Calculated properties

HSE06+D3 gives CuInSnSe4 (space group I-4) a volume of 25.4 Å³ per atom. r2SCAN meta-GGA gives nitrogen in an interstitial position in La2MgRuO6 (space group R-3) a volume that one added N atom takes up of 13.1 Å³ and a change of the cell's net moment with one N atom added of -1 μB. r2SCAN meta-GGA gives the YAg8 (110) surface (space group I4/mmm) a work function of 4.09 eV. the study of adsorption in HSE06 (starting from r2SCAN's structures) gives the Sc5Ge2Sb2 (100) surface (space group Cmce) an adsorption energy of O by HSE06 of -2.49 eV. r2SCAN+rVV10 predicts that VTe (vanadium monotelluride) (space group P4/nmm) has a barrier to sliding of 6.83 meV/Å² and a barrier to sliding, at the harder gap if there are two of 6.83 meV/Å². LDA against the same mixture relaxed again predicts that epsilon-Hf3N2 (compare: mixture) has an energy in LDA above the mixture of its competing phases of 0.0 meV per atom. r2SCAN meta-GGA predicts that Ti2ZnGa (space group P4/mmm) has a computed band gap of 0.00 eV. HSE06 hybrid DFT predicts that In2Ga3P3S3 (space group Pmm2) has a volume of 23.4 Å³ per atom. r2SCAN meta-GGA predicts that Pd2TlIn2 (space group P-3m1) has a magnetic moment of 0.00 μB per atom. the study of doping limits (r2SCAN+rVV10, against HSE06's band edges) gives ZnIn2SnO6 (space group Ibca) a p-type doping limit above the valence-band top of 1.91 eV and a n-type doping limit below the conduction-band bottom of -0.767 eV. the study of doping limits (r2SCAN, against HSE06's band edges) gives Mg2TeO5 (space group Cmcm) a p-type doping limit above the valence-band top of 1.47 eV and a n-type doping limit below the conduction-band bottom of 0.29 eV. r2SCAN meta-GGA predicts that the KCuPdSe5 (001) surface (space group P21/m) has an ionization energy of 3.77 eV. DFT (PBEsol) predicts that K2NiF4-type Ba2ZrO4 has a mean surface energy of the equilibrium shape of 0.778 J/m², a share of the equilibrium shape on its main form of face of 39 %, a flatness of the equilibrium shape of 1.36, an elongation of the equilibrium shape of 1, a sphericity of the equilibrium shape of 0.88 and a formation energy of a 5 nm particle of -3.071 eV per atom. r2SCAN meta-GGA predicts that KPrPdO3 (space group C2/m) has a density of 5.86 g/cm³ and an energy above competing phases of -15 meV/atom. r2SCAN meta-GGA gives Ti3VC2Sb2 (space group P3m1) a formation energy of -0.68 eV per atom. r2SCAN meta-GGA gives CrO2 (chromium(IV) oxide) (space group Pnma) a volume of 10.3 Å³ per atom. Experimentally, CrO2 (P42/mnm) has a volume of 9.50 Å³/atom (diffraction).